First-principles data

According to PBEsol, Ti2CuGe [P4/mmm, #123] (+1% biaxial strain in the (001) plane, other dimensions held) (remark: without LO-TO splitting) has a highest Γ-point phonon frequency of 317 cm-1.
According to r2SCAN, YVB4 [P6/mmm, #191] (remark: without LO-TO splitting) has a highest Γ-point phonon frequency of 786 cm-1.
According to MACE-MPA-0+D3(BJ) (machine-learned potential), KLaTi2O6 [Imm2, #44] (remark: without LO-TO splitting) has a highest Γ-point phonon frequency of 812 cm-1.
According to rVV10, Hf2Se3Te [Cm, #8] (at 4 GPa) (remark: without LO-TO splitting) has a highest Γ-point phonon frequency of 211 cm-1.
At the PET-OMat-S (machine-learned potential) level, CoInSi [P2_1/m, #11] (+3% biaxial strain in the (010) plane, other dimensions held) (remark: without LO-TO splitting) shows a highest Γ-point phonon frequency of 361 cm-1.
At the HSEsol level, Cu3Au-type TiIr3 (remark: without LO-TO splitting) shows a highest Γ-point phonon frequency of 214 cm-1.
According to SevenNet-l3i5 (machine-learned potential), MnAg8 [I4/mmm] (remark: not the ground state; without LO-TO splitting) has a highest Γ-point phonon frequency of 152 cm-1.
According to PBEsol, TiCu3Al2 [P4/mmm, #123] (remark: without LO-TO splitting) has a highest Γ-point phonon frequency of 297 cm-1.
At the PBEsol level, MgIn2SnAs4 [I-42m] (at 0.5 GPa) (remark: without LO-TO splitting) shows a highest Γ-point phonon frequency of 292 cm-1.
According to r2SCAN, δ′-NbN [P63/mmc] (-0.5% biaxial strain in the (11-20) plane) (remark: without LO-TO splitting) has a highest Γ-point phonon frequency of 673 cm-1.
According to MACE-MPA-0 (machine-learned potential), Cd6STe5 [C2/m, #12] (remark: without LO-TO splitting) has a highest Γ-point phonon frequency of 147 cm-1.
In experiments on unstrained ZnMoO4 (P2/c), the highest zone-centre phonon is 878 cm⁻¹ (powder, FT-Raman). According to PBEsol, ZnMoO4 [P2/c, #13] (+3% uniaxial strain along [001], other dimensions held) (remark: without LO-TO splitting) has a highest Γ-point phonon frequency of 845 cm-1.
According to PBEsol, stannite Cu2HgGeS4 [I-42m] (+0.5% biaxial strain in the (110) plane) (remark: without LO-TO splitting) has a highest Γ-point phonon frequency of 364 cm-1.
According to PET-OMat-S (machine-learned potential), Y2IrNi3 [R-3m] (remark: without LO-TO splitting) has a highest Γ-point phonon frequency of 255 cm-1.
According to SevenNet-l3i5 (machine-learned potential), AgHg2InSe4 [I-42m] (remark: without LO-TO splitting) has a highest Γ-point phonon frequency of 188 cm-1.
According to PBEsol, GeSi4C5 [R3m, #160] (remark: without LO-TO splitting) has a highest Γ-point phonon frequency of 917 cm-1.
At the r2SCAN level, Cd3ZnTe4 [R3m, #160] (remark: without LO-TO splitting) shows a highest Γ-point phonon frequency of 181 cm-1.
According to r2SCAN, ReIr5 [Cmmm, #65] (+3% biaxial strain in the (001) plane) (remark: without LO-TO splitting) has a highest Γ-point phonon frequency of 188 cm-1.
According to PBEsol, TiIr [Cmmm, #65] (-0.75% biaxial strain in the (001) plane) (remark: without LO-TO splitting) has a highest Γ-point phonon frequency of 313 cm-1.
According to r2SCAN+D4, Be2CdZn2Te5 [I-4m2] (remark: without LO-TO splitting) has a highest Γ-point phonon frequency of 482 cm-1.
According to r2SCAN+D3(BJ), As2Se3 [P-3m1, #164] (+1.6% biaxial strain in the (0001) plane) (remark: without LO-TO splitting) has a highest Γ-point phonon frequency of 250 cm-1.
According to r2SCAN, Sr5MgO6 [C2/m] (remark: without LO-TO splitting) has a highest Γ-point phonon frequency of 464 cm-1.
According to HSE06, AgScGeS4 [I-4] (remark: without LO-TO splitting) has a highest Γ-point phonon frequency of 389 cm-1.
At the PET-OMat-S+D3(BJ) (machine-learned potential) level, Cs4BeBi2 [R-3m, #166] (remark: without LO-TO splitting) shows a highest Γ-point phonon frequency of 644 cm-1.